DFT results

Experimentally, NbPt2 (Immm) has a volume of 15.60 Å³/atom (diffraction). With r²SCAN, we obtain for NbPt2 (I4/mmm, No. 139) an atomic volume of 16.2 Å^3/atom.
Calculations on ordered CoPTe0.625Se0.375 (P1, No. 1) with r2SCAN+rVV10 yield an atomic volume of 15.9 Å^3/atom.
With GGA-PBEsol, we obtain for Fe2Co3NiPd2 (P-1, No. 2) an atomic volume of 11.8 Å^3/atom.
Calculations on CaSc4Zn5 (P4/mmm, No. 123) with PET-OMat-S (machine-learned potential) yield an atomic volume of 19.9 Å^3/atom.